DFT results

HSE06@PBE gives BaPbZr2O6 in Pmm2 (+1% uniaxial strain along [010], other dimensions held) a theoretical smallest direct gap of 4.936 eV. HSEsol gives BiMgCaF in P4/nmm, no. 129 a theoretical smallest direct gap of 1.295 eV. optB86b-vdW predicts that AlB2N3 in Cm, no. 8 (at 4 GPa) has a theoretical smallest direct gap of 3.065 eV. Experiment gives AlN (F-43m) a smallest direct gap of 5.93 eV (film, spectroscopic ellipsometry). GW (G₀W₀@PBE) predicts that 3C-aluminum nitride has a theoretical smallest direct gap of 5.583 eV.